Simulation summary

Q: What does GGA-PBEsol give for Fe5Co2Pt2Ni [P4/mmm, No. 123] (-2% uniaxial strain along [110])?
A: The average volume per atom is 11.9 A^3/atom.

Q: What does r²SCAN give for LiIrZn2 [Fm-3m, No. 225]?
A: The average volume per atom is 13.4 A^3/atom.

In the lab, BaZrO3 (Pm-3m) shows a volume of 14.73 Å³/atom (diffraction).
Q: What does RPBE give for cubic perovskite BaZrO3?
A: The average volume per atom is 15.5 A^3/atom.

Task: estimate the GGA-PBEsol result for Fe2MnPtNi4 [Pmm2, No. 25] (remark: not the ground state).
Answer: average volume per atom 11.5 A^3/atom